First-principles data

* FeGe$_{2}$ (iron digermanide) (#123), ferromagnetic (100) planes stacked antiferromagnetically: GGA-PBEsol theoretical band gap 0.00 eV; vs observed: FeGe2 (I4/mcm): band gap 0 eV (metallic, no gap)
* RbB$_{3}$S$_{5}$ (#1), constrained to the KB$_{3}$S$_{5}$ lattice: r²SCAN50 theoretical band gap 6.23 eV
* Al$_{6}$PSb$_{5}$ (#47), at 4.5 GPa: HSE06 theoretical band gap 0.00 eV
* BiAlPAs (#8): evGW0@r²SCAN theoretical band gap 0.46 eV
* W$_{5}$MoN$_{6}$ (#156), +2% isotropic strain within the (0001) plane: optB88-vdW theoretical band gap 0.00 eV
* LiTiRhGe (#216), constrained to the LiHfRhGe lattice: PBEsol+DMFT theoretical band gap 0.97 eV
* LaYMn$_{2}$CSi$_{2}$ (#8): HSE12 theoretical band gap 0.00 eV
* Cd$_{3}$GeO$_{4}$ (#1): HSE06 theoretical band gap 2.26 eV